Computed values

rVV10 gives V3S2Se4 in P-3m1 a density of states within about 0.2 eV of the Fermi energy of 0.504 states/eV per atom, a spin polarization near the Fermi level of 7.01 % and a maximum local spin moment of 0.856 μB.
N12 predicts that Ga3N2P in I-4m2 has a V/N of 13.7 Å3/atom.
BEEF-vdW gives Ta3As in No. 223 a K0 of 190 GPa.
r2SCAN meta-GGA gives AlSnS2 in No. 166 a ρλ figure of merit for basal-plane transport of 19.86 10⁻¹⁶ Ω m² and a product of resistivity and electron mean free path along the c direction of 53.90 10⁻¹⁶ Ω m².
DD-r2SCANH gives Tl2ZrCl4IBr in No. 8 (+1.5% (001) biaxial strain) a computed smallest direct gap of 4.679 eV.
r2SCAN meta-GGA predicts that HfAu3 in No. 166 has a unit-cell parameter a of 5.935 angstrom, a lattice constant c of 7.275 angstrom, a theoretical density of 17.27 g/cm^3, a nearest-neighbor distance averaged over all atoms of 2.967 angstrom and an average nearest-neighbor distance around Hf (CN = 12) of 2.968 angstrom.
r2SCAN+D3(BJ)-ATM predicts that AlVGe in P4/nmm has a density of states within about 0.2 eV of the Fermi energy of 0.563 states/eV per atom.
r2SCAN+rVV10 predicts that CrAlS3 in Cmc21 (on the lattice of CrAlSe3) (remark: without LO-TO splitting) has a highest optical phonon frequency at Γ of 450 cm^-1.
DFT (PBEsol) gives FeRu3Pt8 in No. 12 (remark: not the ground state) a K0 of 287 GPa.
HSE06 hybrid DFT predicts that Ta2NbAu6 in No. 166 has a polycrystalline longitudinal sound velocity of 4.118 km s⁻¹, a polycrystalline transverse sound velocity of 2.026 km s⁻¹ and a Debye temperature ΘD from the average sound velocity of 263.0 K.
r2SCAN meta-GGA gives SrAuAs in No. 194 (remark: without LO-TO splitting) a highest optical phonon frequency at Γ of 158 cm^-1.
TM gives ScZrCdZn in No. 99 (remark: doubtful: it includes the strain energy of another functional's geometry) a formation energy of -0.26 eV atom⁻¹.
HSE06 hybrid DFT predicts that Rb3RhH6 in Fm-3m (-1.6% uniaxial strain along [110]) has a computed smallest direct gap of 4.605 eV.
PBEsol+D3 predicts that K5H4I in No. 71 has a lowest q = 0 optical phonon frequency ν_opt (minus sign if imaginary) of -69.34 cm^-1.
HSE12 gives Ta2NbIn in No. 123 (cell parameters taken from Zr2NbIn) (remark: doubtful) a mean Fermi speed of 4.428 10⁵ m/s.
rSCAN gives Cd2MgS2Te in P3m1 an effective mass of electrons of 0.16 m₀.
r2SCAN meta-GGA gives Li2Ca2BrCl5 in P1 a computed energy gap of 6.09 eV.
DFT (PBEsol) gives PbSnSSe in No. 160 (+2.4% (0001) biaxial strain) (remark: without LO-TO splitting) a highest optical phonon frequency at Γ of 217 cm^-1.
r2SCAN meta-GGA predicts that YTeF in No. 62 (cell parameters taken from YSeF) has a frequency of the highest optical mode at Γ in the computed cell of 477.4 cm^-1.
r2SCAN+D3(BJ) gives AuC2N3 in No. 63 (remark: without LO-TO splitting) a highest optical phonon frequency at Γ of 2436 cm^-1.
SOGGA predicts that PbRuTeO6 in No. 149 (+2% biaxial (0001) strain at constant perpendicular cell length) has a total magnetic moment per atom of 0.22 μ_B/atom.
rVV10 gives Zr2NbCo2 in No. 71 (+1.2% (001) biaxial strain) a density of states within about 0.2 eV of the Fermi energy of 0.911 states/eV per atom.
r2SCAN+rVV10 gives AuInSn in No. 46 a formation energy of -0.08 eV atom⁻¹.
HSE06 hybrid DFT predicts that Ga2AlSb3 in No. 157 has a computed energy gap of 0.79 eV.
When unstrained ScNaTe2 (R-3m) is measured, the band gap is 1.2 eV (powder, optical absorption). HSE06 hybrid DFT predicts that ScNaTe2 in R3m (on the lattice of ScAgTe2) has a computed energy gap of 1.80 eV.
r2SCAN meta-GGA predicts that alpha-NaFeO2-type SrHfN2 in R-3m (remark: without LO-TO splitting) has a highest optical phonon frequency at Γ of 619 cm^-1.
HSE06 hybrid DFT predicts that SnSi4C3Ge2 in Cm has a formation energy of 0.28 eV atom⁻¹.
N12 gives CaAuB in P-6m2 a lowest q = 0 optical phonon frequency ν_opt (minus sign if imaginary) of 156.7 cm^-1.
DFT (PBEsol) predicts that BaSe3 (barium triselenide) in No. 7 has a formation energy of -1.03 eV atom⁻¹.
optB86b-vdW predicts that HfZrNbN3 in P-6m2 has a density of states within about 0.4 eV of the Fermi energy of 0.370 states/eV per atom.
HSE06 hybrid DFT gives GaAl2As2Bi in No. 8 (cell parameters taken from GaAl2As2Sb) a computed smallest direct gap of 1.049 eV.
DFT-LDA gives HgGaBr in No. 156 a computed energy gap of 0.45 eV.